Calculated properties

Q: What does BEEF-vdW give for TiPt₂Ag (I4/mmm)?
A: The resistivity times mean free path, ρλ (in the basal plane) is 17.29 10⁻¹⁶ Ω m² and the resistivity times mean free path, ρλ (along c) is 9.090 10⁻¹⁶ Ω m².

Task: estimate the DFT-PBEsol result for Ca₃MgPSbI₂ (Pm) (remark: doubtful).
Answer: static dielectric constant 13.0

Task: estimate the DFT-r2SCAN result for AlB2-type BaGa2 (P6/mmm).
Answer: resistivity at 300 K 82.7 μΩ cm

Q: What does DFT-HSE06 give for AgS (C2/m) (remark: doubtful: it relaxed to a cell whose proportions differ from the given one's by over 8%)?
A: The volume is 21.1 Å³ per atom.

Task: estimate the DFT-PBEsol result for Ca6Bi3IBr2 (C2/m).
Answer: formation energy -1.30 eV per atom

Task: estimate the DFT-PBEsol result for MgCd₂Hg₂Te₅ (R3m) (+1% biaxial strain in the (0001) plane).
Answer: volume 34.5 Å³ per atom

Task: estimate the DFT-PBEsol result for Zn₂Hg₄TeSe₅ (Cm).
Answer: calculated band gap 0.00 eV

Task: estimate the DFT-PBEsol result for chalcopyrite CdGeAs₂.
Answer: lowest optical phonon at the zone centre (negative if imaginary) 41.36 cm⁻¹

Task: estimate the HSEsol+SOC result for Ca₄Pd₄ZnHg (C2/m).
Answer: calculated band gap 0.00 eV

Q: What does DFT-PBEsol give for Ti2Mo2Pt (I4/mmm)?
A: The elastic constant C33 is 361.9 GPa, the elastic constant C44 is 88.63 GPa, the Drude plasma energy (mean over directions) is 4.544 eV, the Drude plasma energy (in the basal plane) is 4.940 eV, the Drude plasma energy (along c) is 3.625 eV and the resistivity times mean free path, ρλ (mean over directions) is 12.11 10⁻¹⁶ Ω m².

Q: What does AM05 give for Ag₅Pb (R32)?
A: The formation energy is 0.05 eV per atom.

Task: estimate the rVV10 result for VTe2 (P-6m2) (-1% biaxial strain in the (0001) plane).
Answer: calculated band gap 0.00 eV

Q: What does DFT-HSE06 give for Sr₂AlNbO₆ (I4/m) (remark: doubtful)?
A: The calculated band gap is 4.61 eV.

Q: What does PBEsol+SOC give for WTiSi3C5 (P3m1) (-2.4% uniaxial strain along [11-20]) (remark: doubtful: the cells may differ in a second way, such as a distortion that only some of them made, so their differences needn't come from the stated change)?
A: The density of states within about 0.2 eV of the Fermi level is 0.245 states/eV per atom.

Task: estimate the DFT-r2SCAN result for NbAs (I4₁md) (+3.6% shear strain between [100] and [001]).
Answer: calculated band gap 0.00 eV
As measured, unstrained NbAs (I41md) has a band gap of 0 eV (metallic, no gap).

Task: estimate the DFT-PBEsol result for IrCuGa₄ (P4/mmm).
Answer: elastic constant C33 143.7 GPa, elastic constant C44 32.90 GPa, Drude plasma energy (mean over directions) 7.081 eV, Drude plasma energy (in the basal plane) 7.275 eV, Drude plasma energy (along c) 6.676 eV and resistivity times mean free path, ρλ (mean over directions) 8.823 10⁻¹⁶ Ω m²

Q: What does DFT-PBEsol give for CoAu2CuSn2 (Immm) (-0.75% uniaxial strain along [100]) (remark: not the ground state)?
A: The lowest optical phonon at the zone centre (negative if imaginary) is 51.94 cm⁻¹.

Q: What does DFT-PBEsol give for NbNiCuIn (F-43m) (on the lattice of HfNiCuIn)?
A: The density of states within about 0.2 eV of the Fermi level is 0.597 states/eV per atom, the mean Fermi velocity is 3.481 10⁵ m/s and the largest spin moment on one atom is 0.000 μB.

Q: What does DFT-r2SCAN give for Sc₂GaN₃ (I4/mmm) (at 9 GPa)?
A: The mean lattice thermal conductivity at 300 K is 7.639 W/(m K), the lattice thermal conductivity across the c axis at 300 K is 9.926 W/(m K), the lattice thermal conductivity along the c axis at 300 K is 3.067 W/(m K) and the mean lattice thermal conductivity at 300 K with a single isotope of each element is 7.647 W/(m K).

Task: estimate the DFT-r2SCAN result for In₅P₂As₂Sb (Imm2).
Answer: shear modulus (Hill average) 29.01 GPa, Young's modulus (Hill average) 74.58 GPa, Poisson's ratio (Hill average) 0.285, Vickers hardness (empirical estimate) 4.381 GPa and longitudinal speed of sound in a polycrystal 4.282 km/s

Q: What does r2SCAN+SOC give for Ag₂Cu₃Al₃ (R32)?
A: The formation energy is -0.04 eV per atom.

Task: estimate the rVV10 result for Sn₂As₂Te₅ (P3̄m1) (+2% biaxial strain in the (0001) plane).
Answer: energy relative to the unstrained cell 5.213 meV/atom and mean in-plane stress, positive in tension 1.312 GPa

Q: What does DFT-HSE06 give for MgAl₂SiO₆ (R3̄)?
A: The mean electron effective mass is 0.39 electron masses.

Task: estimate the DFT-HSE06 result for CdMg₃STe₃ (R3m).
Answer: mean electron effective mass 0.20 electron masses